tetragonal HfZrAg in #129; DFT-PBEsol; softest optical mode frequency at q = 0 (negative if unstable): 68.40 cm^-1
orthorhombic Cs4H3Br in #47; PET-MAD-S 1.6 (machine-learned potential); ΔEf: -0.69 eV per atom
monoclinic Ca2BiNbO6 in #12; MACE-MPA-0 (machine-learned potential); softest optical mode frequency at q = 0 (negative if unstable): -111.2 cm^-1
ScTaO4 in I-4m2; DFT-PBEsol (remark: doubtful); electron effective mass: 0.48 m₀
Be2SSe in P-4m2, +1.6% uniaxial strain along [110]; r2SCAN0; calculated minimum vertical band gap: 4.546 eV
trigonal Hg2Cd4SeTe5 in #156; DFT (LDA); calculated band gap: 0.00 eV
orthorhombic Na2LiZr3Rh3Sn3 in #44; MACE-MPA-0 (machine-learned potential); polycrystalline shear wave velocity: 2.685 km s⁻¹; elastic-constant Debye temperature TD: 342.0 K
cubic TiCr2Mn in #216; DFT-PBEsol; ΔEf: -0.10 eV per atom
trigonal Cs2AgRhCl6 in #164, biaxial ε∥ = -2%, (10-10) plane; DFT-PBEsol; atomic volume: 27.7 Å3/atom
trigonal TiMo3C2N2 in #164; DFT-PBEsol; calculated band gap: 0.00 eV
rhombohedral In7As2P5 in #160; DFT-HSE06; calculated minimum vertical band gap: 0.941 eV
tetragonal Sc3Co2Ga in #123, under uniaxial strain of -3.6% in the [001] direction, other dimensions fixed; DFT-HSE06 (remark: without LO-TO splitting); maximum zone-center phonon frequency (no LO-TO splitting): 288 cm^-1
tetragonal MnGaSi in #139, under biaxial strain of +2% in the (001) plane, other dimensions fixed; SevenNet-0 (machine-learned potential) (remark: without LO-TO splitting); maximum zone-center phonon frequency (no LO-TO splitting): 314 cm^-1
orthorhombic Ga2Al3P3As2 in #44; DFT-r2SCAN; calculated band gap: 1.79 eV
LiO8 in F222; DFT-HSE06; ΔEf: 0.12 eV per atom
ZrVSe2Te2 in P3m1; rVV10; magnetization M: 0.20 μB/atom
cubic Pt3Cd in #221, biaxial ε∥ = -1.6%, (001) plane; DFT-r2SCAN (remark: without LO-TO splitting); maximum zone-center phonon frequency (no LO-TO splitting): 194 cm^-1
orthorhombic MgVO3 in #63, -3% strain applied along the [001] axis; SCAN+rVV10; calculated band gap: 1.94 eV
tetragonal ScPd2Ag in #123; rVV10; electronic DOS in a window of about ±0.2 eV centered on the Fermi energy: 0.573 states/eV per atom; ⟨vF⟩: 1.994 10⁵ m/s
rhombohedral LaTiAs2 in #166; DFT-HSE06; softest optical mode frequency at q = 0 (negative if unstable): 126.8 cm^-1
hexagonal La2Cu2I in #187; DFT-PBEsol; atomic volume: 26.1 Å3/atom
orthorhombic BaCu4As2 in #65, biaxial ε∥ = +2.4%, (100) plane; HSE12s+SOC; atomic volume: 19.8 Å3/atom; vs experiment: unstrained BaCu4As2 (R-3m): volume = 18.09 Å³/atom (diffraction)
orthorhombic ZrTiGe2O8 in #71, under 2.5 GPa; DFT-PBEsol; softest optical mode frequency at q = 0 (negative if unstable): 50.35 cm^-1
GaAl3P3Sb in Pmm2; DFT-r2SCAN (remark: doubtful); static dielectric constant ε0: 10.8
tetragonal Cd2SeTe in #122, under 1.5 GPa; DFT-PBEsol; atomic volume: 30.1 Å3/atom
Ru2Cu3 in I4/mmm; rev-vdW-DF2; atomic volume: 12.6 Å3/atom
orthorhombic Au2GeSSe2 in #44; AM05 (remark: doubtful: it includes the strain energy of another functional's geometry); ΔEf: -0.01 eV per atom
MnP-type PtGe in Pnma, -1.5% biaxial strain in the (001) plane; HSE12s; electronic DOS in a window of about ±0.2 eV centered on the Fermi energy: 0.191 states/eV per atom; energy difference ΔE with respect to the unstrained lattice: 6.005 meV per atom; avg. in-plane stress (+ = tension): -4.114 GPa
rhombohedral Sr7CaP4 in #160; WC; ΔEf: -0.91 eV per atom
cubic NbPtCu4 in #216; PET-OMat-S (machine-learned potential) (remark: without LO-TO splitting); maximum zone-center phonon frequency (no LO-TO splitting): 369 cm^-1
tetragonal InGaBi2 in #122; DFT-r2SCAN; ΔEf: -0.05 eV per atom
rhombohedral Al2PAs in #160; PET-MAD-S 1.6+D3(BJ) (machine-learned potential); ΔEf: -0.65 eV per atom